Bi2Sb2STe5 (Cm), Mg substituting for Sb (site 1 of 2), 1 in 6; revPBE+D3(BJ) (remark: doubtful: it includes the strain energy of another functional's geometry); substitution energy: -1.0 eV
Ca3BN3 (P4/mmm), (110) surface, 5.0 Å film; SevenNet-0+D3(BJ) (machine-learned potential); surface energy: 0.8 J/m2
TiSnSe₄ (C2/m, #12), ultrathin sheet, 2 layers; PBE+D3(BJ); cleavage energy: 0.4 J/m2
SnGeSi₂O₈ (Cmmm, #65), germanium-site bismuth, 1 in 4; SevenNet-l3i5+D3(BJ) (machine-learned potential); substitution energy: 4.1 eV
NiFe (P4/nmm, #129), (100) surface, 3.7 Å film; DFT-PBE; magnetic moment: 1.8 μB/atom
CoNiGeSi (Pmn2₁, #31); DFT-PBEsol (remark: doubtful: it includes the strain energy of another functional's geometry); formation energy: -0.5 eV/atom
PbSnSTe (R3m), (11-20) surface, 8.8 Å film; DFT-PBE; mean distance to the nearest neighbour: 2.768 Å; distance between the film's outermost nuclei: 6.879 Å; shortest distance between two atoms: 2.633 Å
tetragonal strontium hafnate (I4/mcm, #140), (100) surface, 11.4 Å film; DFT-PBEsol; mean distance to the nearest neighbour: 2.114 Å; distance between the film's outermost nuclei: 10.48 Å; shortest distance between two atoms: 1.932 Å
tungsten disulfide (P6₃/mmc, #194), ultrathin sheet, 5 layers; HSE03; calculated band gap: 1.4 eV [experimental value: WS2 (P63/mmc): band gap 2.63 eV (monolayer, 300 K, localized electric force microscopy)]
nickel monosilicide (Pmmn, #59); rVV10; density of states within about 0.2 eV of the Fermi level: 0.273 states/eV per atom; mean Fermi velocity: 5.790 10⁵ m/s
ZrTiSi₄ (Amm2, #38), (010) surface, 5.4 Å film; DFT-PBEsol; density of states within about 0.2 eV of the Fermi level: 0.811 states/eV per atom
CuMnSb (I-4m2), Sn substituting for Sb, 1 in 8; DFT-PBEsol; lattice constant a: 4.250 Å; lattice constant c: 5.898 Å; mean distance from the doped site to its 4 nearest neighbours: 2.592 Å; change in volume per atom: -0.381 %
zinc blende SiGe (F4̄3m, #216), (110) surface, 9.9 Å film, hydrogen-capped; hybrid DFT (HSE06); calculated smallest direct gap: 1.756 eV
In₂NSb (R3m, #160), (112̄0) surface, 3.9 Å film; RPBE; ionization potential: 4.6 eV
orthorhombic arsenic, ultrathin sheet, 5 layers; r2SCAN+D3(BJ); cleavage energy: 0.5 J/m2
In10AlGaTe12, sheet; HSE06@PBE; calculated band gap: 2.0 eV
SnGe (P3m1, #156), (112̄0) surface, 8.6 Å film, hydrogen-capped; DFT (LDA); ionization potential: 4.6 eV
MoSeTe (R3m, #160), ultrathin sheet, 1 layer; PBE+D3(BJ); cleavage energy: 0.6 J/m2
TiBiRu₂O₆ (R3, #146); DFT-PBEsol; magnetic moment: 0.1 μB/atom
SnSiC2 (P3m1), neutral Sn-on-Si antisite (site 3 of 3), 36-atom cell; MS2; calculated widest gap near the Fermi level: 0.924 eV; calculated gap between filled and empty levels: 0.924 eV
CoCuAl₃ (P3m1, #156), (112̄0) surface, 4.0 Å film; SevenNet-l3i5 (machine-learned potential); surface energy: 1.5 J/m2
MgCdSe₂ (R3m, #160), (112̄0) surface, 4.3 Å film; DFT-PBE; surface energy: 0.3 J/m2
AlCl3 (C2/m), sheet, 2 layers; r2SCAN+rVV10; calculated band gap: 6.0 eV
In₃AlP₃As (R3m, #160), neutral phosphorus vacancy, 32-atom cell, from the pure elements; MACE-MPA-0 (machine-learned potential); formation energy: 2.2 eV
SiSn (R3̄m, #166), (0001) surface, 13.7 Å film, hydrogen-capped; HSE06@PBE; ionization potential: 4.8 eV
niobium tetrabromide (C2/m, #12), bromine-site tellurium (site 3 of 3), 12.5% Te; r2SCAN+D3(BJ); lattice constant b: 7.405 Å; lattice constant c: 8.674 Å; mean distance from the doped site to its 2 nearest neighbours: 2.668 Å; change in volume per atom: 3.243 %
GeSi3C3Sn (P3m1), N substituting for C (next to 3 Si and 1 Sn), 16.7% N; DFT (r2SCAN); density of states within about 0.4 eV of the Fermi level: 0.154 states/eV per atom
AlGaS₂Te (Imm2, #44), tellurium-site bismuth (next to 2 Ga), 1 in 6; DFT (r2SCAN); net spin moment of the cell: 1 μB; largest spin moment on one atom: 0.408 μB
PtPdSi₂ (P2₁/m, #11), (010) surface, 7.1 Å film; DFT-PBEsol; surface energy: 1.7 J/m2
TaMoS₄ (P6̄m2, #187), tantalum-site niobium, 1 in 4; PBE+D3(BJ); density of states within about 0.4 eV of the Fermi level: 0.335 states/eV per atom
Mo₂S₃Se (P3m1, #156), neutral sulfur vacancy (site 3 of 3), 24-atom cell, from the pure elements; MACE-MPA-0+D3(BJ) (machine-learned potential); formation energy: 3.2 eV
molybdenum phosphide (P6̄m2, #187), (112̄0) surface, 8.1 Å film; DFT-PBEsol (remark: doubtful: it includes the strain energy of another functional's geometry); surface energy: 2.7 J/m2